DFT results

Crystal & Space group & Case & lab value & Method & Remark & Calculated band-gap energy [eV] \\
\hline
CsInI₂ & P3̄m1 & - & - & DFT-LDA & - & 2.17 \\
ordered Zr₀.₇₅Ti₀.₂₅Se₂ & Amm2 & - & - & GGA-PBEsol & - & 0.48 \\
CuCdInO₃ & P3m1 & under 5 GPa pressure & - & GGA-PBEsol & - & 0.00 \\
GaAlB2Sb4 & Pmm2 & - & - & HSE06 hybrid DFT & - & 0.00 \\
InVO₄ & Cmmm & - & - & rSCAN & - & 0.90 \\
RbAgIn₂Br₈ & P1̄ & under 1 GPa pressure & - & r2SCAN meta-GGA & - & 1.31 \\
InS & - & atomically thin sheet, constrained to the InSe lattice & - & GLLB-SC & - & 2.99 \\
Ga₄P₂AsSb & Pm & constrained to the In₄P₂AsSb lattice & - & HSEsol & doubtful: the step to a band edge, which was taken from another method's bands, may not hold here & 0.00 \\
ceria (CeO₂) & Fm3̄m & shear strain of +3% between the [110] and [001] directions & unstrained CeO2 (Fm-3m): band gap 3.2 eV (bulk) & PBE0 & - & 4.21 \\
cubic KTaO₃ & - & -3.6% (001) biaxial strain & unstrained KTaO3 (perovskite, cubic, Pm-3m): band gap 3.65 eV (77 K, second of two analyses, Faraday effect) & HSE06 hybrid DFT & - & 3.18 \\
monoclinic ZrO₂ & P2₁/c & - & band gap 5.5 eV & GGA-PBEsol & - & 3.59 \\
ordered Ga₁.₅Al₀.₅O₃ & R3 & +1.6% (0001) biaxial strain & Ga1.5Al0.5O3 (alloy, monoclinic beta, C2/m): band gap 5.15 eV (film, XPS energy loss onset) & r²SCAN+D4 & - & 3.97 \\
TaSi₇C₈ & R3m & +0.8% [0001] uniaxial strain & - & GGA-PBE & - & 0.00 \\
ordered In₀.₅Ga₀.₅N & Pmc2₁ & - & In0.5Ga0.5N (alloy, wurtzite, P63mc): band gap 1.75 eV (film, 295 K, optical absorption) & HSE06@PBE & - & 1.41 \\
ordered In₀.₅Al₀.₅Sb & P4̄m2 & +1% [100] uniaxial strain & - & PBE0 & - & 1.88 \\
Rb₄P₃Br₃ & Cm & constrained to the K₄P₃Br₃ lattice & - & HSE06@PBE & - & 2.60 \\
alpha-CsSnBr₃ & - & +2% [110] uniaxial strain, lateral dimensions fixed & - & WC & - & 0.62 \\
NbRuN₂ & P6̄ & under 6 GPa pressure & - & vdW-DF & - & 0.00 \\
Y₂Si₃N₄O₃ & P4̄2₁m & - & - & AM05 & - & 2.79 \\
Sc₃InAl₂N₆ & P3m1 & under 2 GPa pressure & - & HSEsol & - & 1.56 \\
Ga₂PN & P4̄m2 & - & - & GGA-PBEsol & - & 0.00 \\
ordered Sn₀.₅Si₀.₅O₂ & P3̄m1 & - & - & LAK & - & 2.33 \\
ordered W₀.₅Mo₀.₅O₃ & P4mm & - & - & GGA-PBE & - & 0.24 \\
ordered Ta₀.₁₂₅Nb₀.₈₇₅N & Pmm2 & - & - & GGA-PBEsol & - & 0.00 \\
Rb₂DyCuCl₆ & Fm3̄m & - & - & r2SCAN meta-GGA & - & 0.00 \\
ScGaAs₂ & P3m1 & under 4 GPa pressure & - & DFT-LDA & - & 0.87 \\
Ga4N & Pm-3m & - & - & DFT-LDA & - & 0.00 \\
YInN₂ & P2₁/m & (010) in-plane biaxial strain of +3%, no out-of-plane cell relaxation & - & HSE06@PBE & - & 1.02 \\
HfZrTi₂O₈ & Pmm2 & - & - & r2SCAN meta-GGA & - & 2.46 \\
HfZrW₂S₈ & C2/m & - & - & GGA-PBE & - & 0.00 \\
ordered Sc₀.₇₅In₀.₂₅N & Pmmm & shear strain of +4.5% between the [100] and [010] directions & - & WC & - & 0.54 \\
Cd2SSe & P4/mmm & +1% biaxial strain in the (001) plane & - & GGA-PBE & - & 0.00 \\